Task: estimate the DFT-r2SCAN result for Hf$_3$SiO$_8$ (Immm, no. 71).
Answer: density 8.551 g/cm³, mean distance to the nearest neighbour 1.908 Å, lattice constant a 6.175 Å, lattice constant b 6.563 Å, lattice constant c 6.627 Å and mean distance from Si to its 6 nearest neighbours 1.842 Å

Q: What does MACE-MPA-0 (machine-learned potential) give for neutral antisite Hf on the Ti sublattice (Hf$_{Ti}$) in Ti$_2$HfN$_3$ (P-3m1, no. 164) (24-atom cell, from the pure elements)?
A: The formation energy is 0.1 eV.

Q: What does WC give for the (001) surface of alpha-Al (10.0 Å film) (remark: doubtful: it includes the strain energy of another functional's geometry)?
A: The surface energy is 1.1 J/m².
Experimentally, Al (fcc, Fm-3m) has a mean surface energy of 1.1 J/m².

Q: What does DFT-PBE give for the (100) surface of HfO2 (P42/nmc) (10.8 Å film)?
A: The mean distance to the nearest neighbour is 2.037 Å, the distance between the film's outermost nuclei is 9.421 Å and the shortest distance between two atoms is 2.012 Å.

Task: estimate the PET-OMat-S (machine-learned potential) result for Cu$_2$Co (P-3m1, no. 164) (remark: without LO-TO splitting).
Answer: highest zone-center phonon 244 cm⁻¹

Task: estimate the optB88-vdW result for the (010) surface of ZrWSi$_2$ (Pmc2$_1$, no. 26) (5.0 Å film) (remark: doubtful: it includes the strain energy of another functional's geometry).
Answer: surface energy 1.8 J/m²

Q: What does DFT (LDA) give for the (100) surface of Mn2Fe3 (C2/m) (10.4 Å film) (remark: doubtful)?
A: The computed band gap is 0.0 eV.

Q: What does DFT-r2SCAN give for the (001) surface of PdSi (P4/nmm) (10.1 Å film)?
A: The work function is 3.9 eV.

Q: What does SevenNet-l3i5 (machine-learned potential) give for Mo$_4$NbTa$_2$ (Fmm2, no. 42)?
A: The formation energy is -0.1 eV per atom.

Task: estimate the PET-OMAD-S (machine-learned potential) result for the (001) surface of InSc$_2$N$_3$ (Immm, no. 71) (4.8 Å film).
Answer: surface energy 3.0 J/m²

Q: What does PBE+D3 give for the (110) surface of stishovite (SiO2) (P42/mnm) (6.0 Å film) (remark: doubtful: it includes the strain energy of another functional's geometry)?
A: The surface energy is 1.4 J/m².
Experimentally, SiO2 (phase not stated) has a mean surface energy of 0.287 J/m².

Task: estimate the DFT (LDA) result for the (11-20) surface of wurtzite BN (11.5 Å film) (remark: doubtful: it includes the strain energy of another functional's geometry).
Answer: surface energy 2.7 J/m²

Q: What does DFT-PBEsol give for an In-on-Sn substitution (In$_{Sn}$) (next to 1 S and 5 Se) in a sheet of PtSn$_2$SSe$_5$ (16.7% In)?
A: The height between the outermost atoms is 3.305 Å, the mean distance from the doped site to its 6 nearest neighbours is 2.713 Å and the change in area per atom is -0.651 %.

Task: estimate the DFT-r2SCAN result for the (001) surface of β-Ag$_2$Te (P2$_1$/c, no. 14) (11.4 Å film).
Answer: surface energy 0.4 J/m²

Q: What does DFT-PBEsol give for the (010) surface of Zr2NiZnAl2 (C2/m) (7.6 Å film)?
A: The mean distance to the nearest neighbour is 2.537 Å, the distance between the film's outermost nuclei is 6.257 Å and the shortest distance between two atoms is 2.307 Å.

Task: estimate the PET-OMAD-S (machine-learned potential) result for ordered Cd$_{0.25}$Hg$_{0.75}$S (P-43m, no. 215).
Answer: bulk modulus 59 GPa

Task: estimate the TPSS result for AlSc$_2$YN$_4$ (Cmmm, no. 65) (remark: doubtful: it includes the strain energy of another functional's geometry).
Answer: formation energy -1.7 eV per atom

Q: What does PET-OMat-S (machine-learned potential) give for the (010) surface of fergusonite NbYO$_4$ (5.5 Å film)?
A: The surface energy is 1.0 J/m².

Q: What does DFT-PBE give for AuInS$_3$ (Cc, no. 9) (remark: doubtful: it includes the strain energy of another functional's geometry)?
A: The formation energy is -0.2 eV per atom.

Task: estimate the AM05 result for a neutral Al vacancy (V$_{Al}$) in orthorhombic AlYO$_3$ (40-atom cell).
Answer: net spin moment of the cell 3 μB and largest spin moment on one atom 0.426 μB

Task: estimate the PW91 result for fcc Pd.
Answer: volume 15 Å³ per atom
Experiment gives it a volume of 14.75 Å³/atom (diffraction).

Q: What does DFT-r2SCAN give for a B-on-Si substitution (B$_{Si}$) (next to 1 C) in CSi$_3$ (P3m1, no. 156) (1 in 27)?
A: The substitution energy is -1.2 eV.

Q: What does PBE+D3(BJ) give for alpha-AgF$_2$ (Pbca, no. 61)?
A: The lattice constant a is 5.247 Å, the lattice constant b is 5.666 Å, the lattice constant c is 5.777 Å, the density is 5.642 g/cm³, the mean distance to the nearest neighbour is 2.107 Å and the mean spacing of the layers is 2.889 Å.
In experiments on AgF2 (Pbca), a = 5.101, b = 5.568, c = 5.831 Å (diffraction, on the paper's own axes) and the density is 5.942 g/cm³ (orthorhombic).

Task: estimate the DFT-PBE result for the (11-20) surface of Ti (P6/mmm) (4.6 Å film).
Answer: density of states within about 0.2 eV of the Fermi level 2.312 states/eV per atom

Q: What does DFT-r2SCAN give for a Se-on-P substitution (Se$_{P}$) in In$_2$TeP (R-3m, no. 166) (1 in 7)?
A: The density of states within about 0.4 eV of the Fermi level is 0.226 states/eV per atom.

Task: estimate the PBE+D3(BJ) result for a sheet of MoAsF (R3m) (3 layers).
Answer: mean distance to the nearest neighbour 2.311 Å, height between the outermost atoms 15.33 Å and mean spacing of the layers 6.073 Å

Task: estimate the DFT-PBEsol result for CuNi$_2$ (I4/mmm, no. 139).
Answer: volume 11 Å³ per atom

Q: What does MACE-MPA-0 (machine-learned potential) give for a neutral N vacancy (site 2 of 3) in Ti2CN (Amm2) (24-atom cell, from the pure elements)?
A: The formation energy is 3.1 eV.

Task: estimate the DFT-PBEsol result for the (0001) surface of Ag$_2$Au (P-3m1, no. 164) (7.2 Å film) (remark: doubtful).
Answer: density of states within about 0.2 eV of the Fermi level 0.329 states/eV per atom

Q: What does DFT-PBEsol give for thortveitite (Sc2Si2O7) (C2/m)?
A: The volume is 12 Å³ per atom.
When it is measured, the volume is 11.47 Å³/atom (diffraction).

Task: estimate the DFT-PBEsol result for a (100) surface slab of ZrO$_2$ (about 7 Å thick, with S for the outermost O).
Answer: mean distance to the nearest neighbour 2.175 Å, height between the outermost atoms 7.373 Å and distance from a replaced site to the nearest atom of the rest of the film 2.539 Å

Q: What does DFT-PBE give for the (110) surface of NiCoSi$_2$ (Pmm2, no. 25) (8.6 Å film)?
A: The density of states within about 0.2 eV of the Fermi level is 0.560 states/eV per atom and the largest spin moment on one atom is 0.002 μB.